{"formula": "orthorhombic SiS2", "sg": "Ibam", "xc": "PBE+D3(BJ)", "calculated VBM–CBM gap [eV]": 2.63}
{"formula": "W3TaN4", "sg": "Amm2, No. 38", "case": "(001) plane strained biaxially by -1%", "xc": "PET-OMAD-S (machine-learned potential)", "average volume per atom [Å³/atom]": 10.1}
{"formula": "ZnCdSSe", "sg": "P3m1, No. 156", "case": "+2.4% strain applied along the [0001] axis", "lab value": "Cd0.5Zn0.5S0.5Se0.5 (wurtzite, P63mc): band gap = 2.45 eV (film, 300 K, optical transmission)", "xc": "HSEsol", "calculated VBM–CBM gap [eV]": 1.45}
{"formula": "MnCoFe6", "sg": "R-3m", "xc": "DFT (PBEsol)", "average volume per atom [Å³/atom]": 10.8}
{"formula": "Al5ScN6", "sg": "R3, No. 146", "xc": "DFT (PBEsol)", "crystal density [g/cm³]": 3.324, "⟨dNN⟩ [angstrom]": 1.906, "unit-cell edge length a [angstrom]": 5.537, "lattice parameter c [angstrom]": 14.90, "average Sc-site bond length (4 nearest neighbors) [angstrom]": 2.068}
{"formula": "Li2TaNbSe6", "sg": "R3", "xc": "MACE-MPA-0 (machine-learned potential)", "E_f [eV per atom]": -0.73}
{"formula": "NiPtSi2", "sg": "Pmn2_1, No. 31", "case": "(010) plane strained biaxially by +3%", "xc": "DFT (PBEsol)", "unit-cell edge length a [angstrom]": 3.602, "lattice constant b [angstrom]": 5.197, "lattice parameter c [angstrom]": 5.932, "crystal density [g/cm³]": 9.270, "⟨dNN⟩ [angstrom]": 2.374, "minimum distance from Si to its nearest neighbors [angstrom]": 2.353}
{"formula": "ZnHg4Te5", "sg": "Imm2, No. 44", "xc": "vdW-DF-cx", "average volume per atom [Å³/atom]": 32.8}
{"formula": "CdSnSSe", "sg": "Pm, No. 6", "case": "(001) biaxial strain, ε∥ = +3%, ε⊥ = 0", "xc": "rev-vdW-DF2", "⟨dNN⟩ [angstrom]": 2.694, "minimum distance from S to its nearest neighbors [angstrom]": 2.635, "longest S–X distance (X = first-shell neighbor) [angstrom]": 3.322}
{"formula": "In2SeS", "case": "sheet, +0.5% biaxial strain in its plane", "xc": "PET-OMat-S+D3(BJ) (machine-learned potential)", "elastic strain energy [meV per atom]": 0.383, "average in-plane stress (tensile positive) [N/m]": 0.350}
{"formula": "SnSiO4", "sg": "F-43m, No. 216", "xc": "DFT (PBE)", "VRH shear modulus G [GPa]": 22.22, "VRH-averaged elastic modulus E [GPa]": 62.24, "C11 [GPa]": 118.8, "C12 [GPa]": 96.69, "C44 [GPa]": 35.41}
{"formula": "In3Ga2AlAs6", "sg": "P3m1", "xc": "DFT (PBEsol)", "remark": "without LO-TO splitting", "highest optical phonon frequency at Γ [1/cm]": 351}
{"formula": "MoWO6", "sg": "P2_1/m, No. 11", "case": "(001) plane strained biaxially by -0.5%", "xc": "DFT (PBEsol)", "elastic strain energy [meV per atom]": 0.626, "average of the two in-plane principal stresses (tension taken as positive) [GPa]": -1.171}
{"formula": "Bi4LaMg4Na", "sg": "P2/m, No. 10", "xc": "BLYP+D3", "average electron effective mass [m0]": 0.23}
{"formula": "Pd4Y3", "sg": "R-3, No. 148", "case": "4 GPa", "xc": "DFT (LDA)", "average volume per atom [Å³/atom]": 18.7}
{"formula": "ZnScInO4", "sg": "R3m, No. 160", "case": "-3% strain applied along the [1-100] axis", "xc": "DFT (PBEsol)", "average strain perpendicular to the loading direction [%]": 1.179}